Formula, Space group, System, Functional, Remark, Result, experiment
AgInTe2, I-42d, -, rev-vdW-DF2, -, a-axis lattice constant 6.511 angstrom; unit cell dimension c 12.895 angstrom, "a = 6.419, c = 12.58 Å"
bcc cesium, -, -, LDA, -, magnetic moment per atom 0.00 μB per atom, -
inverse spinel copper ferrite, Imma, geometry: r2SCAN-rVV10, HSE, on the structure from r²SCAN+rVV10, clamped-ion dielectric permittivity ε(∞) 5.47, -
CsGdCdSe3, Cmcm, -, GGA-PBEsol, -, mean atomic volume 31.0 Å^3/atom, "volume = 31.48 Å³/atom (153 K, diffraction)"
CaTaO2N, Pmc21, -, "HSE06, corrected for spin-orbit coupling", -, calculated direct gap E_g^dir 2.78 eV, "CaTaO2N (alloy, Pnma): band gap = 2.44 eV"
Mg3Al2Si3O12, Ia-3d, -, r²SCAN, -, mean atomic volume 9.3 Å^3/atom, "volume = 9.40 Å³/atom (298 K, diffraction)"
spinel tricobalt tetrasulfide, -, -, vdW-DF3-opt2, -, spin moment per Co atom 0.00 Bohr magnetons, -
alpha-bismuth tantalate, -, geometry optimized with r2SCAN, r²SCANh, -, calculated direct gap E_g^dir 4.34 eV, "BiTaO4 (P-1): band gap = 2.77 eV (powder, UV-visible diffuse reflectance)"
corundum-type Mg4Ta2O9, -, geometry optimized at the r²SCAN-D4 level, r²SCAN, -, clamped-ion dielectric permittivity ε(∞) 3.59, -
AgBiP2S6, P-1, -, revTPSS, it relaxed far from the starting structure, ΔH_f -0.27 eV/atom, -
silver orthoperiodate, R-3c, -, PBE0, -, calculated VBM–CBM gap 1.82 eV, band gap = 1.4 eV (optical)
double perovskite Ca2InNbO6, -, -, BLYP, "of the electrons alone, at long wavelengths", refractive index (RI) 2.19; birefringence Δn 0.0303, -
B20 CoSi, P213, -, r²SCAN0, -, ΔH_f -0.30 eV/atom, formation enthalpy = -24 kcal/mol (FeSi type)
strontium nitrate, Pa-3, -, RPBE, -, aggregate shear modulus 6.53 GPa; E (polycrystalline average) 17.4 GPa; polycrystalline Poisson's ratio ν 0.331; C11 24.0 GPa; C12 13.7 GPa; C13 13.7 GPa, "shear modulus = 11.5 GPa (293 K, Hill average of single-crystal elastic constants), Young's modulus = 36 GPa (298 K, Hill average of single-crystal elastic constants), Poisson's ratio = 0.347 (293 K, Hill average of single-crystal elastic constants), C11 = 42.55 GPa (293 K, ultrasonic), C12 = 29.2 GPa (at 293 K)"
LBO (lithium triborate), -, geometry optimized with r2SCAN, G0W0 from HSE06, -, calculated VBM–CBM gap 10.46 eV, "band gap = 7.75 eV (298 K, direct)"
Ba2BiInSe5, Cmc2_1, -, rVV10, -, a-axis lattice constant 4.391 angstrom; lattice constant b 19.351 angstrom; unit cell dimension c 13.362 angstrom, "a = 4.328, b = 19.117, c = 13.181 Å (293 K, diffraction, on the paper's own axes)"